formula & space group & system & functional & remark & result & expt. \\
\hline
Co3Pt2Si10 & I4/mmm & -1% biaxial strain in the (100) plane & DFT-PBEsol & - & calculated bandgap 0.00 eV & - \\
2H-gallium phosphide & - & -1.5% biaxial strain in the (0001) plane & DFT-PBEsol & - & lowest ω$_{opt}$(Γ) (< 0 if imaginary) 73.88 cm-1; direction-averaged optical dielectric constant 10.29; directionally averaged long-wavelength refractive index 3.209; birefringence (n$_{e}$ − n$_{o}$) 0.113 & unstrained GaP (F-43m): electronic permittivity = 9.11, refractive index = 3.3 (at 650 nm) \\
BaPbS2 & R-3m & - & DFT-PBEsol & - & crystal density 5.920 g/cm3; average nearest-neighbor distance 3.038 angstrom; a-axis lattice constant 4.335 angstrom; c lattice constant 21.13 angstrom; ⟨d$_{NN}$⟩ (Ba site, 6-fold coordination) 3.106 angstrom & - \\
SnMgSeTe & P4/mmm & +1.5% uniaxial strain along [110] & PET-OMat-S (machine-learned potential) & - & V/N 27.7 A^3/atom & - \\
BaNi$_{2}$AsBi & I4mm & - & DFT-PBEsol & - & V/N 21.7 A^3/atom & - \\
SnZrMg$_{2}$O$_{6}$ & Fm-3m & - & WC & - & CBM effective mass 0.27 m_e & - \\
Sr$_{2}$CsAsCl$_{2}$ & P-6m2 & - & DFT-PBEsol & - & enthalpy of formation -1.70 eV per atom & - \\
ZrFe$_{2}$BaO$_{6}$ & R3 & - & DFT-PBEsol & - & V/N 12.0 A^3/atom & - \\
LaFeS3 & R3m & at 1.5 GPa & DFT-PBE & - & V/N 19.2 A^3/atom & - \\
Al$_{2}$BiO$_{8}$P & P222 & - & PBE+D3(BJ) & doubtful & hole effective mass m$_{h}$* harmonically averaged over directions 4.375 m_e & - \\
Sn$_{2}$AuPdAg$_{4}$ & Pm & on the lattice of Ag4PdNiSn2 & DFT-PBE & - & N(E) within ~0.2 eV of E$_{F}$ 0.295 states/eV per atom & - \\
Hf4TiN5 & R-3m & - & SevenNet-l3i5 (machine-learned potential) & - & G$_{VRH}$ 118.0 GPa; E$_{VRH}$ 307.5 GPa; single-crystal elastic constant C11 402.3 GPa; single-crystal elastic constant C12 176.4 GPa; single-crystal elastic constant C13 196.4 GPa; single-crystal elastic constant C33 393.6 GPa & - \\
tetragonal K2SnCl6 & P4/mnc & - & DFT-PBE & - & CBM effective mass 0.70 m_e & - \\
LuYSi$_{2}$O$_{7}$ & C2 & +1.6% uniaxial strain along [001] & DFT (r2SCAN) & - & CBM effective mass 0.50 m_e & - \\
GeSe & P63/mmc & - & LDA (VWN) & doubtful: it includes the strain energy of another functional's geometry & ΔE (vs. R3m phase) 83.67 meV/atom & - \\
InY$_{2}$N$_{3}$ & C2/m & - & DFT-PBE & doubtful & CBM effective mass 0.20 m_e & - \\
VTi$_{3}$O$_{8}$ & Cmmm & +2.4% biaxial strain in the (001) plane & DFT-PBE & - & magnetization M 0.08 μ_B/atom & - \\
InSc$_{3}$YN$_{5}$ & R3m & - & MACE-MPA-0+D3(BJ) (machine-learned potential) & without LO-TO splitting & highest-frequency Γ mode without LO–TO splitting 605 cm-1 & - \\
ordered LiI$_{0.5}$Br$_{0.5}$ & P4/mmm & - & RPBE & - & V/N 25.8 A^3/atom & - \\
TiCu$_{2}$MgO$_{4}$ & P-6m2 & - & MS2 & doubtful & N(E) within ~0.2 eV of E$_{F}$ 0.331 states/eV per atom; largest local magnetic moment (spin contribution) 0.239 Bohr magnetons & - \\
Co$_{5}$La & Cccm & -3.6% uniaxial strain along [010], other dimensions held & DFT (LDA) & doubtful & N(E) within ~0.4 eV of E$_{F}$ 1.617 states/eV per atom; spin polarization near E$_{F}$ -35.87 %; total energy per atom referenced to zero strain 10.48 meV/atom & - \\
SnNiCu$_{2}$ & Pm & - & MACE-MPA-0 (machine-learned potential) & - & enthalpy of formation -0.06 eV per atom & SnNiCu2 (alloy, Fm-3m): formation enthalpy = -56.39 kJ/mol (298 K, tin solution drop calorimetry) \\
Sc$_{3}$GaIn$_{2}$S$_{9}$ & - & atomically thin sheet & HSEsol & doubtful & electron affinity 5.13 eV & - \\
Zr$_{2}$W$_{3}$Hf$_{3}$C$_{4}$ & P3m1 & - & DFT-PBEsol & - & crystal density 12.55 g/cm3; average nearest-neighbor distance 2.338 angstrom; a-axis lattice constant 3.143 angstrom; c lattice constant 20.37 angstrom; ⟨d$_{NN}$⟩ (Zr site, 12-fold coordination) 3.169 angstrom & - \\